Computed values

Y2Pt4PbGa (P-3m1); DFT-PBEsol; average volume per atom 19.5 Å³/atom
InB2 (P6/mmm); DFT (LDA); density of states within about 0.2 eV of the Fermi energy 0.257 states/eV per atom; mean Fermi velocity ⟨vF⟩ 12.92 10⁵ m/s
zinc selenide (ZnSe) (R3m); DFT-PBEsol; average volume per atom 22.4 Å³/atom; vs lab value: ZnSe (F-43m): volume = 22.55 Å³/atom (diffraction)
PtFeNi4 (Pmmm); DFT-r2SCAN; density of states within about 0.2 eV of the Fermi energy 0.762 states/eV per atom; spin polarization around the Fermi energy -59.32 %; largest atomic spin magnetic moment 3.068 Bohr magnetons
MgSnPBi (I212121); r2SCANh; theoretical energy gap 0.67 eV
HfIrNi (Cmcm); HISS; average volume per atom 15.5 Å³/atom
Sc2Ni6B (Fm-3m); DFT-r2SCAN; unit-cell parameter a 7.510 Å; crystallographic density Dx 7.101 g/cm3; mean NN distance 2.117 Å; shortest bond length from Sc to its first coordination sphere 2.657 Å; maximum first-shell bond length around scandium 2.657 Å
ordered Mg0.25Hg0.75S0.5Se0.5 (R3m), +2% biaxial strain in (0001), no Poisson relaxation; DFT (LDA); energy relative to the unstrained structure 8.228 meV/atom; average in-plane stress (tensile positive) 2.543 GPa